DFT results

CaBaNH in #186
functional: r2SCAN+D3(BJ)
theoretical band-gap energy: 2.04 eV

Al3Fe4Mn in #123
functional: LDA
remark: doubtful
density of states within about 0.2 eV of the Fermi energy: 0.925 states/eV per atom
spin polarization P close to the Fermi level: 57.95 %
G_Hill: 127.1 GPa
VRH-averaged elastic modulus E: 319.7 GPa
stiffness matrix element C11: 330.9 GPa
stiffness matrix element C12: 163.1 GPa

C20H14MnO10 in #2
functional: r2SCAN+rVV10
maximum spin magnetic moment on a single atom: 4.338 μ_B

CuK5O2Te in #123
functional: MACE-MPA-0 (machine-learned potential)
atomic volume: 29.5 Å3/atom

LuRbTe2 in #194
functional: BEEF-vdW
atomic volume: 37.8 Å3/atom

CrPt5P in P4/mmm, spins parallel
functional: LDA (VWN)
net spin moment: 0.46 μB/atom

WSb2 in #140
functional: SCAN
heat of formation: 0.38 eV atom⁻¹

Ni8Co4Fe in #12, at 2 GPa
functional: BEEF-vdW
theoretical band-gap energy: 0.00 eV

InGaAl3Sb5 in Cm, +1.6% biaxial strain in the (001) plane, other dimensions held
functional: PET-OMat-S+D3(BJ) (machine-learned potential)
total energy per atom referenced to zero strain: 5.304 meV per atom
average in-plane stress (tensile positive): 1.689 GPa

Ti2Si3 in #116
functional: PET-OMat-S (machine-learned potential)
atomic volume: 16.7 Å3/atom

P in Pm-3m
functional: vdW-DF2
atomic volume: 17.1 Å3/atom
measured: P (Cmce): volume = 19.03 Å³/atom (293 K, diffraction)

Ni12Pt3Fe in #123
functional: EAM (force field)
atomic volume: 11.3 Å3/atom

ordered Al0.5Ga0.5N in #156
functional: AM05
average electron effective mass: 0.23 mₑ

VSi2 in #139
functional: r2SCAN
theoretical band-gap energy: 0.00 eV
measured: VSi2 (P6222): band gap = 0 eV (a metal, no gap)

ordered In0.2Al0.8Sb0.8As0.2 in #82
functional: HSE06
remark: doubtful
average electron effective mass: 0.30 mₑ

NiRu3W2 in #8
functional: HSE06
heat of formation: 0.21 eV atom⁻¹

AlAuTeSe in #99, at 2 GPa
functional: r2SCAN
atomic volume: 21.8 Å3/atom

CaAgBi2 in P4/nmm
functional: r2SCAN
stiffness matrix element C33: 53.08 GPa
stiffness matrix element C44: 11.08 GPa
Poisson's ratio ν_H in the Hill approximation: 0.345
longitudinal sound velocity v_l (polycrystalline): 2.762 km s⁻¹
transverse acoustic velocity v_T in polycrystalline form: 1.342 km s⁻¹
θ_D from elastic constants: 149.0 K

ordered Ga0.5Sc0.5BN2 in #119
functional: PBEsol
remark: without LO-TO splitting
top zone-centre optical mode: 1571 1/cm

Sn5MgO6 in #99
functional: MACE-MPA-0+D3(BJ) (machine-learned potential)
G_Hill: 19.23 GPa
VRH-averaged elastic modulus E: 51.24 GPa
stiffness matrix element C11: 98.26 GPa
stiffness matrix element C12: 82.76 GPa
stiffness matrix element C13: 29.30 GPa
stiffness matrix element C33: 47.47 GPa

LaPtIn4Ga2 in P4/mmm, +1.5% biaxial strain in the (001) plane
functional: PBEsol
theoretical band-gap energy: 0.00 eV

CdMg3CsP3 in #25, on the lattice of CsMg3CdAs3
functional: PBEsol
incompressibility: 23 GPa

hexagonal Al4SiC4, -2% biaxial strain in the (0001) plane
functional: PET-OMAD-S+D3(BJ) (machine-learned potential)
atomic volume: 10.6 Å3/atom
measured: unstrained Al4SiC4 (P63mc): volume = 11.20 Å³/atom (298 K, diffraction)

WV2Si6 in #21, +2% uniaxial strain along [001], other dimensions held
functional: HSE06
density of states within about 0.2 eV of the Fermi energy: 0.284 states/eV per atom
total energy per atom referenced to zero strain: 7.825 meV per atom
longitudinal stress in uniaxial tension (+) or compression (−): 9.281 GPa